1. Ta3Nb3Te2 (space group R32, rhombohedral), superlattice with 1/1 periodicity: PET-MAD-S 1.6 (machine-learned potential) mean atomic volume 18.2 Å3/atom
2. TaNbS4 (space group P-6m2, hexagonal), superlattice with 3/3 periodicity: rVV10 mean atomic volume 19.8 Å3/atom
3. SnGeSi6 (space group P2221), 2 + 2 superlattice: HSE06 mean atomic volume 21.9 Å3/atom
4. simple hexagonal tin: r2SCAN-L mean atomic volume 27.7 Å3/atom; vs experiment: Sn (I41/amd): volume 27.06 Å³/atom (298 K, diffraction)
5. Nb5Pd (space group P4/mmm, tetragonal): OFR2 mean atomic volume 17.2 Å3/atom
6. Y2Ag2SiGe (space group P-6m2, hexagonal), superlattice with 1/1 periodicity: HISS mean atomic volume 21.0 Å3/atom
7. HfLi2Au2Hg (space group Cm, monoclinic): PET-MAD-S 1.6 (machine-learned potential) mean atomic volume 17.9 Å3/atom
8. Pb2CdS3 (space group Immm): PBEsol mean atomic volume 23.7 Å3/atom
9. Cd2HgSe2Te (space group Imm2, orthorhombic): PET-MAD-S 1.6 (machine-learned potential) mean atomic volume 31.1 Å3/atom
10. Lu6InPbC2 (space group P4/mmm, tetragonal), superlattice with 2/2 periodicity: r2SCAN mean atomic volume 21.6 Å3/atom
11. Ir4GaSn2Pb (space group P-6m2, hexagonal), superlattice with 1/1 periodicity: r2SCAN mean atomic volume 19.2 Å3/atom
12. CaLaTeSe (space group P4/mmm, tetragonal), superlattice with 1/1 periodicity: PET-OMAD-S (machine-learned potential) mean atomic volume 29.5 Å3/atom
13. HfZrTiAlN (space group Amm2, orthorhombic), superlattice with 1/1 periodicity: PBEsol mean atomic volume 15.7 Å3/atom
14. NdHg (space group Pm-3m, cubic): HSE06 (remark: doubtful: the run may have ended in a false, metastable or unconverged electronic or spin state) mean atomic volume 30.7 Å3/atom; vs experiment: volume 26.98 Å³/atom (diffraction)
15. LaNi2Pb (space group Pmma, orthorhombic): r2SCAN mean atomic volume 20.4 Å3/atom
16. Cs2HfF4Br2 (space group C2/m, monoclinic): r2SCAN mean atomic volume 28.3 Å3/atom